First-principles data

At the SCAN level, ZrTi5C6 in P-3m1 (remark: doubtful: it includes the strain energy of another functional's geometry) shows a heat of formation of -1.00 eV per atom.
According to DFT-r2SCAN, Ca4SSe3 in Cmmm (-3.6% biaxial strain in the (001) plane, other dimensions held) (remark: without LO-TO splitting) has a highest Γ-point phonon frequency of 289 cm⁻¹.
According to DFT-PBEsol, Ti2Si3C5 in R3m has a heat of formation of -0.17 eV per atom.
According to PET-MAD-S 1.6 (machine-learned potential), In<sub>2</sub>AlAs<sub>2</sub>Sb in I-4m2 (3 GPa) has a mean phonon thermal conductivity κ<sub>ph</sub> at a temperature of 300 K of 9.974 W m-1 K-1, a κ<sub>ph</sub>(300 K) perpendicular to the c axis of 11.46 W m-1 K-1 and a lattice thermal conductivity (κ<sub>xx</sub> + κ<sub>yy</sub> + κ<sub>zz</sub>)/3 at 300 K with one isotope per element of 10.00 W m-1 K-1.
At the DFT-PBEsol level, CdSe in R3m (on the lattice of CdS) (remark: without LO-TO splitting) shows a highest Γ-point phonon frequency of 233 cm⁻¹.
At the HSE06+D3(BJ) level, F in P2<sub>1</sub>/c shows a volume per atom of 18.5 Å³/atom.
At the MACE-MPA-0+D3(BJ) (machine-learned potential) level, Ca<sub>3</sub>GeO in Imma (+1.5% (001) biaxial strain) shows a volume per atom of 21.4 Å³/atom. Experimentally, unstrained Ca3GeO (Pm-3m) has a volume of 21.14 Å³/atom (diffraction).
According to DFT-PBEsol, MgZrIrIn in F-43m (uniaxial [110] strain of +3%) has a volume per atom of 17.8 Å³/atom.
According to DFT-PBEsol, MoPt<sub>2</sub>Zn in P4/mmm has a compression modulus of 239 GPa.
At the MACE-MPA-0 (machine-learned potential) level, CaS<sub>3</sub> in Aea2 (remark: doubtful: it relaxed to a cell whose proportions differ from the given one's by over 8%) shows a volume per atom of 23.4 Å³/atom.
At the DFT-r2SCAN level, AlLiSe2 in P-4m2, #115 shows a heat of formation of -1.25 eV per atom.
At the rVV10 level, Ti<sub>2</sub>NbTe<sub>2</sub> in I4/mmm (remark: without LO-TO splitting) shows a highest Γ-point phonon frequency of 244 cm⁻¹.
At the DFT-HSE06 level, YScCu<sub>6</sub> in P4/mmm (constrained to the YScZn<sub>6</sub> lattice) shows a calculated energy band gap of 0.00 eV.
At the DFT-HSE06 level, hcp Ag ([11-20], [0001] shear strain component = +1.5%) shows a lowest zone-centre optic mode frequency (negative when imaginary) of 69.37 cm⁻¹.
At the DFT-r2SCAN level, NaBeSb in P-6m2 (remark: doubtful) shows a CBM effective mass of 0.37 mₑ.
According to DFT-HSE06, HgGa<sub>4</sub>P<sub>4</sub>Te in R3m ((0001)-plane biaxial strain: -3.6%, cell clamped out of plane) has a strain energy of 35.65 meV per atom and a mean in-plane stress (negative in compression) of -7.555 GPa.